DFT results

BaSiOSe2 in P212121 was studied in SevenNet-0 (machine-learned potential), where its E_form equals -1.86 eV/atom.
Bi2SnGaAl in P42/mmc was studied in r2SCAN-L (remark: doubtful: it includes the strain energy of another functional's geometry), where its E_form equals 0.23 eV/atom.
Within PET-MAD-S 1.6 (machine-learned potential), sodium titanium disulfide (NaTiS2) in P-3m1 is found to have an average volume per atom of 18.0 Å^3/atom. Experimentally, NaTiS2 (R-3m) has a volume of 17.87 Å³/atom (diffraction).
Within DFT-HSE06, AuIn3Ag8 in R3m is found to have an average volume per atom of 20.1 Å^3/atom.